Calculations on SnI2F2 in Cmce (gap: HSE06, wavelength: 589, thickness: 500) with r²SCAN+rVV10 with independent particles and HSE06's gap, at long wavelengths yield a static refractive index in the independent-particle approximation of 2.06 and a static birefringence Δn (IPA) of 0.557.

With DFT (r2SCAN), we obtain for ZrIr2Cu in P4/mmm a theoretical density of 14.89 g/cm^3, an energy above the lowest-energy combination of other phases of 52 meV per atom, a cohesive energy per atom of 6.55 eV atom⁻¹ and an electronic density of states at the Fermi level N(EF) of 0.81 per eV per atom.

With DFT (r2SCAN), we obtain for KBaIr2Ge6 in Amm2 a cell volume per atom of 20.9 A^3/atom.

With r²SCAN+U, we obtain for Ruddlesden-Popper Sr3Mn2O7 a theoretical density of 5.56 g/cm^3 and an energy above the lowest-energy combination of other phases of 8 meV per atom.

With HSEsol, we obtain for LaGaN2 in I-42d a total magnetic moment per atom of 0.00 Bohr magnetons per atom.

With DFT (r2SCAN), we obtain for ordered Ga0.75Al0.25 in Pmn21 a cell volume per atom of 19.3 A^3/atom.

Calculations on KLiGeF6 in P312 with DFT (r2SCAN) yield a cell volume per atom of 14.3 A^3/atom.

Calculations on rhombohedral perovskite LaCuO3 with r²SCAN+rVV10 yield a largest site-resolved magnetic moment of 0.71 μ_B, a μ0M of 0.00 T and a lowest energy among non-FM spin configurations, referenced to FM of -88 meV per magnetic atom.

With r²SCAN+U, we obtain for Ca2HfMoO6 in P21/c a cell volume per atom of 12.4 A^3/atom.

Calculations on LaY4N5 in C2/m with DFT (r2SCAN) yield a formation energy from the elements of -1.84 eV atom⁻¹.

Calculations on UBeSi in P63/mmc (no spin) with DFT (r2SCAN) yield a formation energy from the elements of -0.17 eV atom⁻¹.

With DFT-PBE, we obtain for LiSmO2 in Pnma (remark: 4f moments left out) a total magnetic moment per atom of 0.00 Bohr magnetons per atom.

With DFT (r2SCAN), we obtain for La2BiO3Br3 in C2/m a total magnetic moment per atom of 0.00 Bohr magnetons per atom.

Calculations on Cs2Hg3Te2Se2 in Iba2 with DFT-PBE yield a total magnetic moment per atom of 0.00 Bohr magnetons per atom.

With r²SCAN+rVV10, we obtain for CoMnPN3 in Cc a formation energy from the elements of -0.50 eV atom⁻¹.

Calculations on P2I2Br2 in P-1 with rev-vdW-DF2 yield a cell volume per atom of 33.2 A^3/atom.

Calculations on orthorhombic bismuth chromite (transition: Néel) with r²SCAN fit to orders yield a MFA antiferromagnetic transition temperature T_N by energy-mapping analysis of 155 K, a Weiss temperature θ from a fit to spin-configuration energies of -159 K, a spin-wave bandwidth (total-energy mapping method) of 29 meV and a spin-wave speed c from a spin model fitted to the energies of magnetic orderings of 10.1 km/s. In the lab, BiCrO3 (C2/c) shows a Curie-Weiss temperature of -351 K (fitted between 250 and 400 K, from the magnetic susceptibility, on a polycrystal).

With r²SCAN+U, we obtain for Mg3NiO4 in P2/c a largest site-resolved magnetic moment of 1.69 μ_B, a μ0M of 0.00 T and a lowest energy among non-FM spin configurations, referenced to FM of -1 meV per magnetic atom.

Calculations on phosphorus pentachloride (PCl5) in Pbcm with r²SCAN+D4 yield a formation energy from the elements of -0.78 eV atom⁻¹. Experiment gives PCl5 (P4/n) a formation enthalpy of -0.7661 eV/atom (relative to white phosphorus).

Calculations on molybdenum phosphide (MoP) in I41md with DFT (r2SCAN) yield a theoretical density of 7.29 g/cm^3, an energy above the lowest-energy combination of other phases of 46 meV per atom, a cohesive energy per atom of 5.17 eV atom⁻¹ and an electronic density of states at the Fermi level N(EF) of 0.59 per eV per atom. As measured, MoP (P-6m2) has a density of 7.34 g/cm³.

Calculations on Na3Fe4O8 in R-3m with r²SCAN+U (remark: the magnetic order is undecided) yield a total magnetic moment per atom of 0.73 Bohr magnetons per atom.

Calculations on SrIn2AsP in P-3m1 with r²SCAN+rVV10 yield a total magnetic moment per atom of 0.00 Bohr magnetons per atom.

Calculations on ordered Hf0.5Zr0.5S2 in Imma with hybrid DFT (HSE06) yield a calculated minimum vertical gap between the valence and conduction bands of 1.22 eV.

Calculations on CsVCl6 in C2/c with DFT-PBE yield a total magnetic moment per atom of 0.00 Bohr magnetons per atom.